Computed values

## Y$_4$AlInN$_6$ (Pmmn, No. 59), 2 + 2 superlattice
SevenNet-l3i5 (machine-learned potential) results
volume: 14 Å³ per atom

## Eu2STe (P4/mmm)
PBEsol results
volume: 28 Å³ per atom

## In$_2$Ga$_4$AsPSb$_4$ (P3m1, No. 156), 1 + 1 superlattice
PET-MAD-S 1.6 (machine-learned potential) results
volume: 28 Å³ per atom

## cubic SrTiO$_3$ (Pm$\bar{3}$m, No. 221)
PBE results
volume: 12 Å³ per atom
observed: volume 11.91 Å³/atom (diffraction)

## In$_2$AlGaSb$_4$ (R3m, No. 160), 1 + 1 superlattice
PET-OMat-S (machine-learned potential) results
volume: 33 Å³ per atom

## In$_3$GaTeSeS$_2$ (P3m1, No. 156), 2 + 2 superlattice
PBE+D3(BJ) results
volume: 28 Å³ per atom

## HfZrS$_2$TeSe (P3m1, No. 156), 2 + 2 superlattice
PBE+D3(BJ) results
volume: 24 Å³ per atom

## ZnHgS2 (Pmn21)
PBEsol results
volume: 22 Å³ per atom

## zinc-blende AlAs (F-43m)
r²SCAN results
volume: 23 Å³ per atom
observed: volume 22.67 Å³/atom (diffraction)

## SnSi$_3$ (Pmn2$_1$, No. 31)
GFN1-xTB (tight binding) results
volume: 24 Å³ per atom

## AgCu$_2$Au (P3m1, No. 156)
PBEsol results
volume: 15 Å³ per atom

## AlGaP$_2$O$_8$ (C2, No. 5), 1 + 1 superlattice
PBE results
volume: 14 Å³ per atom

## Ru$_4$Zn$_2$SnGe (P4/mmm, No. 123), 1 + 1 superlattice
PET-OMat-S (machine-learned potential) results
volume: 15 Å³ per atom

## Co$_3$Ag (P6$_3$/mmc, No. 194)
PET-OMat-S (machine-learned potential) results
volume: 13 Å³ per atom

## HfZrGeSiS2 (P-4m2), 2 + 2 superlattice
PBEsol results
volume: 17 Å³ per atom

## GaBNAs (P3m1, No. 156)
PBEsol results
volume: 13 Å³ per atom

## V$_2$NbCN$_2$ (Amm2, No. 38)
r²SCAN results
volume: 10 Å³ per atom

## Sn$_2$Si$_3$Ge$_3$ (P2$_1$, No. 4), 2 + 2 superlattice
SevenNet-l3i5 (machine-learned potential) results
volume: 25 Å³ per atom

## orthorhombic SiS$_2$
MACE-MPA-0+D3(BJ) (machine-learned potential) results
volume: 24 Å³ per atom
observed: volume 24.96 Å³/atom (diffraction)

## MgZnSi$_2$S$_6$ (P1, No. 1), 1 + 1 superlattice
PBEsol results
volume: 21 Å³ per atom

## MgZnO$_2$ (P4/mmm, No. 123)
LDA results
volume: 9 Å³ per atom

## Hg4TeSSe2 (P3m1), 2 + 2 superlattice
PBE results
volume: 32 Å³ per atom

## InGa$_3$P$_4$ (Pmm2, No. 25)
r²SCAN results
volume: 22 Å³ per atom

## HfScN$_2$ (P4/mmm, No. 123), 1 + 1 superlattice
PBE results
volume: 12 Å³ per atom

## Al$_3$P$_2$As (Cm, No. 8)
GFN1-xTB (tight binding) results
volume: 21 Å³ per atom

## NaLiNb2O6 (R3), 2 + 2 superlattice
PBE results
volume: 12 Å³ per atom

## Pb4S2SeTe (Pm)
PET-OMat-S (machine-learned potential) results
volume: 31 Å³ per atom

## GaAlBiSb (P3m1, No. 156), 2 + 2 superlattice
PBEsol results
volume: 30 Å³ per atom

## PbSnSSe (P4/mmm, No. 123)
PET-OMat-S (machine-learned potential) results
volume: 28 Å³ per atom

## Hf2SiGeO8 (Cmmm), 2 + 2 superlattice
SevenNet-l3i5 (machine-learned potential) results
volume: 11 Å³ per atom

## SrCa (Pmmm), 3 + 3 superlattice
PBEsol results
volume: 46 Å³ per atom

## Y$_2$TaNbO$_8$ (P$\bar{1}$, No. 2), 2 + 2 superlattice
PBEsol results
volume: 12 Å³ per atom